First-principles data

We ran WC on PbFBr (P4/nmm) (remark: doubtful: it includes the strain energy of another functional's geometry) and found that its energy relative to the Cmcm phase is -52.21 meV per atom.
When MnIrO4 (P2/m) is calculated with rVV10, the cell volume per atom is 11.5 Å³ per atom.
When La2YScO6 (P-6m2) ([0001] axis strained uniaxially by -1%) is calculated with HSE06, the theoretical band gap E_g is 3.04 eV.
When AuFeIBr3 (P1) is calculated with r²SCAN+D3(BJ), the magnetization M is 0.00 μB per atom.
We ran r2SCAN on W4Al3 (I4/mmm) and found that its cell volume per atom is 15.4 Å³ per atom.
When L12 PdCu3 (Pm-3m) (-2% uniaxial strain along [001]) is calculated with EAM (force field), the cell volume per atom is 12.7 Å³ per atom. In the lab, unstrained PdCu3 (Pm-3m) shows a volume of 12.56 Å³/atom (diffraction).
We ran PBEsol on HfCuCd (P-62m) and found that its near-Fermi-level density of states (DOS, window half-width ≈ 0.2 eV) is 0.742 states/eV per atom.
When Sn6Ge5Si5 (P3m1) (+2% biaxial strain in the (0001) plane, other dimensions held) is calculated with GFN1-xTB (tight binding), the strain energy per atom is 8.234 meV per atom and the half-trace of the in-plane stress tensor (compression negative) is 2.402 GPa.
When CaCuO2 (Cmmm) is calculated with HSE06, the cell volume per atom is 11.8 Å³ per atom.
We ran MACE-MPA-0 (machine-learned potential) on Cu6SnO8 (Fm-3m) (remark: without LO-TO splitting) and found that its highest Γ-point phonon frequency is 499 cm-1.
We ran rSCAN on ZrAgZn2 (Fm-3m) and found that its formation energy from the elements is -0.18 eV atom⁻¹.
We ran SevenNet-0 (machine-learned potential) on AgF2H (R-3m) and found that its Voigt–Reuss–Hill shear modulus is 3.50 GPa, its Young's modulus (Voigt–Reuss–Hill average) is 10.18 GPa, its stiffness matrix element C11 is 36.74 GPa, its stiffness matrix element C12 is 31.80 GPa, its stiffness matrix element C13 is 36.27 GPa and its stiffness matrix element C33 is 59.90 GPa.
When HgZn4S3Se2 (Imm2) ((100)-plane biaxial strain: -1.2%) is calculated with Stillinger-Weber (force field), the cell volume per atom is 21.8 Å³ per atom.
We ran GLLB-SC on Mg2CdZnTe4 (I-42m) (+2% biaxial strain in the (001) plane) and found that its theoretical minimum vertical band gap is 2.640 eV.
We ran ωB97X on RuO4 (C2/c) (under 1.5 GPa pressure) and found that its theoretical band gap E_g is 8.59 eV.
When A15 Ta3Au (Pm-3n) is calculated with EAM (force field), the cell volume per atom is 18.9 Å³ per atom. Measurements on Ta3Au (Pm-3n) find a volume of 17.78 Å³/atom (diffraction).
We ran r2SCAN on Nb2MoReSe8 (P3m1) (-3% (0001) biaxial strain, out-of-plane dimension fixed) and found that its theoretical band gap E_g is 0.00 eV.
We ran HSE06+D3(BJ) on C26H28N4O2 (P2_1/c) (under 1 GPa pressure) and found that its softest optical mode frequency at q = 0 (negative if unstable) is 22.83 cm-1.
When Mg2Hf7O16 (R-3) is calculated with SOGGA (remark: doubtful: it includes the strain energy of another functional's geometry), the formation energy from the elements is -3.37 eV atom⁻¹.
We ran WC on PtBi (P6_3/mmc) (in the unit cell of PtSb) and found that its near-Fermi-level density of states (DOS, window half-width ≈ 0.2 eV) is 0.454 states/eV per atom.
When NiAs-type VS (P63/mmc) is calculated with AM05, the cell volume per atom is 12.7 Å³ per atom. When VS (P63/mmc) is measured, the volume is 14.21 Å³/atom (diffraction).
When K2NiF4-type Sr2SnO4 (I4/mmm) is calculated with r²SCANh, the theoretical minimum vertical band gap is 4.822 eV. Experiment gives Sr2SnO4 (Cmce) an optical gap of 4.6 eV (roughly, at an unstated temperature, by optical absorption).
When Fe5Cu2Ni (R-3m) is calculated with r2SCAN, the near-Fermi-level density of states (DOS, window half-width ≈ 0.2 eV) is 0.849 states/eV per atom, the spin polarization near the Fermi level is -65.90 % and the highest spin moment of any atom is 2.995 μ_B.
When FeCu12In3 (P4/mmm) ([100] axis strained uniaxially by +1.5%) is calculated with PBEsol, the near-Fermi-level density of states (DOS, window half-width ≈ 0.4 eV) is 0.444 states/eV per atom, the spin polarization near the Fermi level is -33.86 %, the highest spin moment of any atom is 2.609 μ_B, the strain energy per atom is 0.262 meV per atom and the longitudinal stress in uniaxial tension (+) or compression (−) is 0.439 GPa.